Simulation summary

Formula	Space group	Case	Theory	Remark	Highest zone-center phonon [cm⁻¹]	observed
Cr1 O6 Pb2 Re1	Fm-3m	-	SevenNet-l3i5 (machine-learned potential)	without LO-TO splitting	693	-
La2 O3	P-3m1	-	r2SCAN+D4	without LO-TO splitting	445	highest zone-centre phonon 408 cm⁻¹ (single crystal, Raman spectroscopy)
As1 Ga3 Sb2	I-4m2	+2.4% [001] uniaxial strain	DFT-PBE	without LO-TO splitting	231	-
In1 Lu1 Sn1	Imma	-	PET-OMAD-S (machine-learned potential)	without LO-TO splitting	229	-
H6 Na3 Nb1 O7	R3	-	MACE-MPA-0 (machine-learned potential)	without LO-TO splitting	3187	-
Mg2SiO4	P-3m1	-	DFT-PBEsol	without LO-TO splitting	957	Mg2SiO4 (spinel, Fd-3m): highest zone-centre phonon 837 cm⁻¹ (powder, micro-Raman)
Mo1 Se2	-	2D sheet, +2% in-plane uniaxial strain perpendicular to the shortest lattice vector, other dimensions fixed	Stillinger-Weber (force field)	without LO-TO splitting	404	-
cinnabar-type HgSe	-	(0001) biaxial strain, ε∥ = +2.25%, ε⊥ = 0	PBE+D3(BJ)	without LO-TO splitting	212	unstrained HgSe (F-43m): highest zone-centre phonon 133 cm⁻¹ (90 K, Raman scattering)
rocksalt TiN	-	(001) plane strained biaxially by +1.5%	GFN1-xTB (tight binding)	without LO-TO splitting	315	-
Co1 Cu3 Pt3	Imm2	-	EAM (force field)	without LO-TO splitting	251	-
Mo6AlIn	Pm-3	-	SevenNet-l3i5 (machine-learned potential)	without LO-TO splitting	315	-
ScGaAl2N4	P3m1	-	PET-MAD-S 1.6 (machine-learned potential)	without LO-TO splitting	804	-
ordered InP0.5As0.25Sb0.25	R3m	-	GFN1-xTB (tight binding)	without LO-TO splitting	331	-
Ca2ZrTiO6	I4/m	on the lattice of Sr2ZrTiO6	DFT-PBEsol	without LO-TO splitting	768	-
Cl1 Hg1	I4/mmm	-	rev-vdW-DF2	without LO-TO splitting	255	highest zone-centre phonon 279 cm⁻¹ (Raman and infrared spectroscopy)
Cs2 I6 Pd1	I4/mmm	(001) plane strained biaxially by +1%	DFT-PBEsol	without LO-TO splitting	209	-